With r2SCAN+SOC, we obtain for a RhMg2Sr(11-20) slab in R3m, rhombohedral (6.9 Å film) a density of states N(E) averaged over approximately E_F ± 0.2 eV of 0.580 states/eV per atom. Calculations on platinum-site gallium (Ga_Pt) in PtFe4 in I4/m, tetragonal (1 in 5) with DFT (r2SCAN) yield a unit-cell parameter a of 6.541 Å, a c lattice constant of 2.936 Å, a mean distance between the dopant and its 14 nearest neighbours of 2.709 Å and a volume change per atom of -0.625 %. With HISS, we obtain for an AgY2Se(001) slab in Cmcm, orthorhombic (6.2 Å film) a density of states N(E) averaged over approximately E_F ± 0.2 eV of 0.610 states/eV per atom. With DFT (r2SCAN), we obtain for an ordered In0.6Al0.4Sb(100) slab in I-4m2, tetragonal (6.8 Å film) a surface energy of 0.54 J m-2. Calculations on the (311) surface of AuIn2 in Fm-3m (9.9 Å film) with DFT (LDA) (remark: doubtful: it includes the strain energy of another functional's geometry) yield a surface energy of 0.99 J m-2. Calculations on a Cd2MgS2Se(100) slab in Imm2, orthorhombic (10.4 Å film) with hybrid DFT (HSE06) yield an electron affinity of 3.78 eV. Calculations on a neutral Bi-on-Ni antisite (site 3 of 3) in Y4Ni3Bi8 in P-4m2 (30-atom cell, from the pure elements) with r2SCAN+rVV10 (remark: doubtful) yield a defect formation energy of 2.28 eV. With PBEsol+D3(BJ), we obtain for an AgSrGe3(100) slab in I4mm, tetragonal (4.5 Å film) (remark: doubtful) a density of states N(E) averaged over approximately E_F ± 0.2 eV of 0.614 states/eV per atom. Calculations on sulfur-site selenium (Se_S) in Ag2AuS2 in I4/mmm, tetragonal (1 in 10) with r2SCAN-L yield a density of states N(E) averaged over approximately E_F ± 0.4 eV of 0.229 states/eV per atom. With PBEsol+DMFT, we obtain for CoMn in P-3m1, trigonal a largest persistent d-electron local moment in the paramagnet of 0.434 Bohr magnetons, a maximum short-time (τ = 0) d-shell moment of 2.072 Bohr magnetons and a quasiparticle mass enhancement factor m*/m_b of 1.571. Calculations on a 2D form of Zn2CdSe3 in P21/m, monoclinic (2 layers) with DFT (LDA) yield an ionization potential (IP) of 6.11 eV. Calculations on barium vanadium sulfide in C2221, orthorhombic with DFT-PBEsol yield a volume of 20.8 Å³/atom. Measurements on it find a volume of 21.73 Å³/atom (diffraction). With r2SCAN+SOC, we obtain for a Pt2HfMgSr(100) slab in I-4m2, tetragonal (6.5 Å film) a density of states N(E) averaged over approximately E_F ± 0.2 eV of 0.487 states/eV per atom. Calculations on the (010) surface of La6NSe3S2 in C2/m (6.1 Å film) with DFT-PBEsol yield a work function of 2.86 eV. With DFT (r2SCAN), we obtain for Pd2Sc2Ge3 in Cmcm, orthorhombic an E_f of -0.78 eV atom⁻¹. With HISS, we obtain for a Co2Ti2Y(100) slab in I4/mmm, tetragonal (16.4 Å film) a density of states N(E) averaged over approximately E_F ± 0.2 eV of 0.568 states/eV per atom.